Formula	Space group	System	Theory	Remark	Volume per atom [Å^3/atom]	experiment
Hf2CuAl	Pmmm, #47	-	r2SCAN	-	17.6	-
Ni3Sn	P63/mmc	+1.2% uniaxial strain along [1-100]	HSE06	-	12.5	unstrained Ni3Sn (P63/mmc): volume = 12.89 Å³/atom (diffraction)
WNbRuNi	Pmmm, #47	-	PBEsol	-	14.1	-
TaNb4N5	Amm2, #38	-	OFR2	-	10.8	-
SbInO3	R3c, #161	-	r2SCAN50	doubtful	15.2	-
ZrMo3B4	Pmm2	-	PET-OMat-S (machine-learned potential)	-	11.1	-
L12-ordered Au3Cu	-	-	PET-OMAD-S (machine-learned potential)	-	15.6	volume = 15.58 Å³/atom (diffraction)
tetragonal scheelite BVO	I41/a, #88	-	r2SCAN+rVV10	-	12.6	BiVO4 (Pbcn): volume = 13.51 Å³/atom (diffraction)